evGW0 run on lithium antimonate [R-3] finished: computed band gap = 5.44 eV
r²SCAN+U run on Cl8CoLi5 [Immm] finished: ρ_calc = 2.36 g/cm^3, energy above the convex hull of competing phases = 43 meV/atom
DFT (r2SCAN) run on Cl6FeNiRb [P312] finished: ρ_calc = 2.76 g/cm^3, energy above the convex hull of competing phases = 47 meV/atom, E_coh per atom = 3.34 eV/atom
DFT (r2SCAN) run on Al3Eu [Pm-3m] finished: ρ_calc = 4.79 g/cm^3, energy above the convex hull of competing phases = 109 meV/atom, E_coh per atom = 3.49 eV/atom, electronic DOS g(E_F) = 0.49 per eV per atom
DFT (r2SCAN) run on NbRuZr2 [P4/mmm] finished: ρ_calc = 8.29 g/cm^3, energy above the convex hull of competing phases = 80 meV/atom, E_coh per atom = 6.31 eV/atom, electronic DOS g(E_F) = 0.90 per eV per atom
DFT (r2SCAN) run on CePd3Si2 [Imma] finished: computed band gap = 0.00 eV
r²SCAN+rVV10 run on manganese(II) oxide [I-4m2] finished: formation energy per atom = -1.94 eV/atom [expt.: MnO (Fm-3m): formation enthalpy = -385.2 kJ/mol (powder, tabulated thermochemical value)]
r²SCAN+U run on AlCrF6Rb2 [Fm-3m] finished: ρ_calc = 4.07 g/cm^3, energy above the convex hull of competing phases = 171 meV/atom
DFT (PBE) run on CoInO3 [R3c], ISPIN = 1 finished: computed band gap = 0.40 eV
DFT (r2SCAN) run on C4CaN4Pt [P4/mmm] finished: ρ_calc = 3.24 g/cm^3, E_coh per atom = 5.97 eV/atom
DFT (r2SCAN) run on SmTaO4 [P2/c] finished: atomic volume = 12.9 Å3/atom
DFT (r2SCAN) run on C4Gd [C2/m] finished: formation energy per atom = -0.15 eV/atom
r²SCAN+U run on F6Mn2Na [P1] (remark: the magnetic order is undecided) finished: magnetic moment per atom = 1.00 μB/atom
DFT (PBE) run on LiCa2C3H [P4/mbm] finished: formation energy per atom = -0.26 eV/atom
optB86b-vdW run on palladium(II) chloride [C2/m] finished: computed band gap = 0.53 eV
DFT (r2SCAN) run on CaLuIr3Al [P-6m2] finished: ρ_calc = 13.02 g/cm^3, energy above the convex hull of competing phases = 14 meV/atom, E_coh per atom = 6.03 eV/atom, electronic DOS g(E_F) = 0.82 per eV per atom
a study of an altermagnet's splitting in HSE06 (with r²SCAN+U's k-mesh correction) run on Cl4FeNa2 [Pbam] (remark: from a coarse k-mesh) finished: HSE06 mean altermagnetic band splitting = 0.001 eV
DFT (r2SCAN) run on LaRhZn2 [Cmcm] finished: formation energy per atom = -0.60 eV/atom
r²SCAN+U run on yttrium nickelate [C2/m] finished: magnetic moment per atom = 0.20 μB/atom
DFT (PBE) run on BaGd2ZnS5 [I4/mcm] finished: ρ_calc = 5.48 g/cm^3, energy above the convex hull of competing phases = 59 meV/atom, E_coh per atom = 4.66 eV/atom
DFT (r2SCAN) run on CoFe3O6 [Pna21] finished: computed band gap = 1.36 eV
DFT (r2SCAN) run on PtSrZn2 [Cmcm] finished: bulk modulus B_0 = 51 GPa
r²SCAN+U run on ytterbium chromite [Pnma] finished: maximal altermagnetic spin-splitting energy = 0.13 eV, mean altermagnetic spin-splitting energy ⟨ΔE⟩ = 0.016 eV, energy of the lowest non-altermagnetic order relative to the lowest altermagnetic order = 0.3 meV per magnetic atom
DFT (r2SCAN) run on B2Mn5Si [I4/mcm] finished: max. atomic moment = 2.39 μ_B, magnetic polarization J = 1.39 T, absolute value of the spin polarization at E_F = 45 %, energy change from FM to the most stable non-FM ordering = 56 meV per magnetic atom [expt.: saturation moment per atom = 0.7664 μB (polycrystal, 5 K, SQUID magnetometry)]
r²SCAN+rVV10 run on AlCaInTe4 [I-4] finished: ρ_calc = 4.64 g/cm^3, energy above the convex hull of competing phases = 74 meV/atom, E_coh per atom = 3.47 eV/atom
DFT (PBE) run on CsGaS2-mC16 [C2/c] finished: ρ_calc = 3.34 g/cm^3, energy above the convex hull of competing phases = -62 meV/atom, E_coh per atom = 3.44 eV/atom
r²SCAN+rVV10 run on Cl6Cs2LiTl [Fm-3m] finished: atomic volume = 27.6 Å3/atom
DFT (r2SCAN) run on Li47N11Te7 [Cm] finished: formation energy per atom = -0.68 eV/atom
GW (G0W0@r²SCAN) run on AlH5K2Na [C2] finished: computed band gap = 1.28 eV
r²SCAN+rVV10 run on TlBiCdTe3 [R3m] finished: atomic volume = 35.1 Å3/atom
r²SCAN+rVV10 run on Au5Cs3Te4 [C2/m] finished: ρ_calc = 6.78 g/cm^3, E_coh per atom = 3.17 eV/atom
hybrid DFT (HSE06) run on potassium metaantimonate [Fd-3m] finished: formation energy per atom = -1.60 eV/atom